Computed values

SnGe4Si in Imm2, #44 (at 1.5 gigapascals) was studied in GFN1-xTB (tight binding) (remark: without LO-TO splitting), where its highest zone-center phonon equals 346 cm⁻¹.
CoLaP in I4_1md, #109 was studied in PET-OMat-S (machine-learned potential) (remark: without LO-TO splitting), where its highest zone-center phonon equals 318 cm⁻¹.
Within DFT (r2SCAN), PdNiPt8 in P4/m, #83 (biaxial ε∥ = +1.6%, (001) plane) (remark: without LO-TO splitting) is found to have a highest zone-center phonon of 196 cm⁻¹.
Cd3Zn2STe4 in R3m was studied in Stillinger-Weber (force field) (remark: without LO-TO splitting), where its highest zone-center phonon equals 399 cm⁻¹.
AlZn3Mg2 in R-3m, #166 (biaxial ε∥ = +0.8%, (0001) plane) was studied in PET-OMAD-S (machine-learned potential) (remark: without LO-TO splitting), where its highest zone-center phonon equals 355 cm⁻¹.
2H-SnS2 in P-3m1, #164 (at 4.5 gigapascals) was studied in rev-vdW-DF2 (remark: without LO-TO splitting), where its highest zone-center phonon equals 335 cm⁻¹. Measurements on SnS2 (P-3m1) at ambient pressure find a highest zone-centre phonon of 339 cm⁻¹ (single crystal, room-temperature far-infrared reflectivity).
Within DFT (PBEsol), MgYScNi2 in I-4m2 (on the lattice of MgYScPt2) (remark: without LO-TO splitting) is found to have a highest zone-center phonon of 320 cm⁻¹.
Sn2HfS5Se in P3m1, #156 (in the HfTi2S5Se lattice) was studied in r²SCAN+D3(BJ) (remark: without LO-TO splitting), where its highest zone-center phonon equals 394 cm⁻¹.
Within DFT (r2SCAN), Pd2NiTi3Ge3 in Amm2, #38 ([100] axis strained uniaxially by +3%) (remark: without LO-TO splitting) is found to have a highest zone-center phonon of 278 cm⁻¹.
RhZrLiGe in F-43m, #216 was studied in DFT (PBEsol) (remark: without LO-TO splitting), where its highest zone-center phonon equals 406 cm⁻¹.
Within PET-OMAD-S (machine-learned potential), OsSi4Sb4 in P1, #1 (remark: without LO-TO splitting) is found to have a highest zone-center phonon of 408 cm⁻¹.
Within Tersoff (force field), ordered Ge0.75Si0.25 in Pmma, #51 (biaxial ε∥ = +1.5%, (010) plane) (remark: without LO-TO splitting) is found to have a highest zone-center phonon of 420 cm⁻¹.